First-principles data

| formula | symmetry | case | experiment | theory | remark | result |
|---|---|---|---|---|---|---|
| hR24-tungsten triboride | - | - | - | BLYP | - | E_form -0.26 eV/atom |
| Cs3Ag2Cl2Br3 | I4/mmm | - | - | r2SCAN+D4 | - | direction-averaged optical dielectric constant 2.911; long-wavelength refractive index n_∞ averaged over polarisation directions 1.706; extraordinary minus ordinary refractive index -0.032 |
| gallium aluminum antimonide (GaAl5Sb6) | Pmm2 | - | - | DFT-LDA | - | mean atomic volume 28.3 Å³ per atom |
| Zr3SeTe5 | P3m1 | biaxial ε_∥ = +1.6%, (0001) plane | - | DFT-LDA | - | density of electronic states g(E) within roughly 0.2 eV on either side of the Fermi level 0.279 states/eV per atom |
| calcium copper indium sulfide (CaCu2InS4) | I-42m | - | - | DFT (PBEsol) | - | min. optical phonon freq. at Γ (imag. as negative) 59.35 cm^-1; phonon-limited basal-plane resistivity at 300 K 67.09 micro-ohm cm; phonon contribution to the c-axis resistivity at 300 K 952.7 micro-ohm cm; λ 0.768; electron mean free path at 300 K 3.234 nm |
| SnGe2Si6C | Cm | - | - | GFN1-xTB (tight binding) | - | highest zone-center phonon frequency of the computed cell 539.8 cm^-1 |
| Al3BN2P2 | P-4m2 | - | - | DFT (PBEsol) | - | calculated minimum direct band gap 0.343 eV |
| Sc2RhAu | P4/mmm | - | - | HSE06 hybrid DFT | - | elastic tensor component C33 157.3 GPa; elastic tensor component C44 56.56 GPa; isotropic Poisson ratio (VRH) 0.330; longitudinal wave speed c_L in a polycrystal 4.623 km/s; aggregate shear-wave velocity V_S 2.330 km/s; Debye temperature from elastic wave velocities 296.6 K |
| Ba-Sr-Au-Sn compound Ba3SrAu4Sn2 | C2 | - | - | DFT (PBEsol) | - | mean atomic volume 28.5 Å³ per atom |
| Cs3SeO4F | P-43m | with the lattice vectors of Cs3TeO4F | - | r2SCAN meta-GGA | doubtful: two programs disagree under PBEsol; without LO-TO splitting | highest Γ-point phonon frequency 837 cm^-1 |
| thallium copper sulfide (TlCu3S2) | C2/m | - | - | BEEF-vdW | - | mean atomic volume 19.1 Å³ per atom |
| lead diselenide | I4/mcm | - | - | LC-ωPBE | - | calculated minimum direct band gap 5.034 eV |
| zinc zirconium nitride (ZnZr2N) | R3m | - | - | r2SCAN meta-GGA | - | density of electronic states g(E) within roughly 0.2 eV on either side of the Fermi level 0.488 states/eV per atom; mean Fermi velocity ⟨v_F⟩ 3.659 10⁵ m/s; unscreened plasma energy averaged over polarisation directions 3.792 eV; ω_p (basal plane) 4.093 eV; intraband plasma frequency ω_p (E ∥ c) 3.103 eV; bulk resistivity × MFP, directional mean 16.16 10⁻¹⁶ Ω m² |
| zinc germanate | I-42d | - | - | PET-OMat-S (machine-learned potential) | - | κ_l,avg (300 K) 9.154 W/mK; lattice thermal conductivity κ_⊥ (normal to c) at 300 K 8.839 W/mK; lattice thermal conductivity parallel to c (300 K) 9.783 W/mK; mean phonon thermal conductivity κ_ph at 300 K, excluding phonon-isotope scattering 9.369 W/mK |
| ordered Ge0.5Si0.5C | P-6m2 | +1% uniaxial strain parallel to [1-100] | - | r2SCAN+D3(BJ) | - | min. optical phonon freq. at Γ (imag. as negative) 36.85 cm^-1; κ_l,avg (300 K) 63.71 W/mK; lattice thermal conductivity κ_⊥ (normal to c) at 300 K 94.49 W/mK; lattice thermal conductivity parallel to c (300 K) 2.147 W/mK; mean phonon thermal conductivity κ_ph at 300 K, excluding phonon-isotope scattering 67.44 W/mK |
| SrPdF6 | Fm-3m | - | - | HSE06 hybrid DFT | - | mean atomic volume 19.9 Å³ per atom |
| magnesium lutetium aluminum oxide (MgLuAlO4) | Imma | +1% uniaxial strain parallel to [010] | - | DFT (PBEsol) | - | elastic strain energy 0.689 meV per atom; uniaxial stress σ (positive in tension) 1.912 GPa |
| delta′-NbN | P63/mmc | -0.8% uniaxial strain along [0001] | unstrained NbN (P63/mmc): volume = 10.55 Å³/atom (diffraction) | r2SCAN meta-GGA | - | mean atomic volume 10.6 Å³ per atom |
| SnPb5SiC | I-4 | - | - | HSE12s | - | calculated energy gap 0.00 eV |
| scandium indium gallium nitride (ScInGaN3) | P3m1 | external pressure of 6 GPa | - | r2SCAN meta-GGA | - | lattice parameter along the a axis 3.149 Å; c-axis length 7.609 Å; ρ 6.899 g/cm^3; average distance from each atom to its closest neighbor 2.195 Å; shortest Ga–X distance (X in the first shell) 2.154 Å; first-shell Ga bond distance (max.) 2.160 Å |
| BaSrHf2O6 | R3 | - | - | r2SCAN+D3(BJ)-ATM | - | mean atomic volume 15.3 Å³ per atom |
| TaVAu10 | Imm2 | - | - | HSE06 hybrid DFT | not the ground state | density of electronic states g(E) within roughly 0.4 eV on either side of the Fermi level 0.350 states/eV per atom; degree of spin polarisation around E_F -0.33 %; maximum local spin moment 2.661 Bohr magnetons |
| AgGaSiSe4 | I-4 | - | - | r2SCAN meta-GGA | - | static dielectric constant ε_0 9.5 |
| aluminum antimonide | - | biaxial ε_∥ = -1.2%, (001) plane | - | rSCAN | - | elastic strain energy 2.439 meV per atom; average in-plane stress (tensile positive) -1.105 GPa |
| ordered PbSe0.6Te0.4 | Immm | external pressure of 1 GPa | - | DFT (PBEsol) | doubtful: the gap is so narrow that the bands may be crossed or inverted | calculated energy gap 0.13 eV |
| silver iron indium oxide (Ag2FeInO4) | C2/m | - | - | N12 | doubtful: it includes the strain energy of another functional's geometry | E_form -0.81 eV/atom |
| InGa3P2Sb2 | P3m1 | with the lattice vectors of InAl3P2Sb2 | - | WC | - | density of electronic states g(E) within roughly 0.2 eV on either side of the Fermi level 0.046 states/eV per atom |
| ordered ZnSe0.5Te0.5 | Pmn21 | - | - | r2SCAN meta-GGA | - | ρ 5.483 g/cm^3; average distance from each atom to its closest neighbor 2.499 Å; lattice parameter along the a axis 4.176 Å; unit cell dimension b 8.348 Å; c-axis length 5.861 Å; average distance from the Zn site to its 4 nearest neighbors 2.553 Å |
| Zr2Se | P-3m1 | - | - | SCAN | doubtful: it includes the strain energy of another functional's geometry | E_form -0.95 eV/atom |
| iron scandium fluoride (FeScF6) | R-3 | - | - | MACE-MPA-0 (machine-learned potential) | - | Voigt–Reuss–Hill shear modulus 34.59 GPa; E_VRH 77.73 GPa; elastic tensor component C11 73.82 GPa; elastic tensor component C12 -8.58 GPa; elastic tensor component C13 25.57 GPa; elastic tensor component C33 98.92 GPa |
| CuGePS | R3m | under +3.38% shear between [1-100] and [11-20] | - | PET-OMAD-S (machine-learned potential) | without LO-TO splitting | highest Γ-point phonon frequency 398 cm^-1 |
| Cu2SiS2Te | Imm2 | at 8 GPa | - | DFT (PBEsol) | doubtful | static dielectric constant ε_0 12.2 |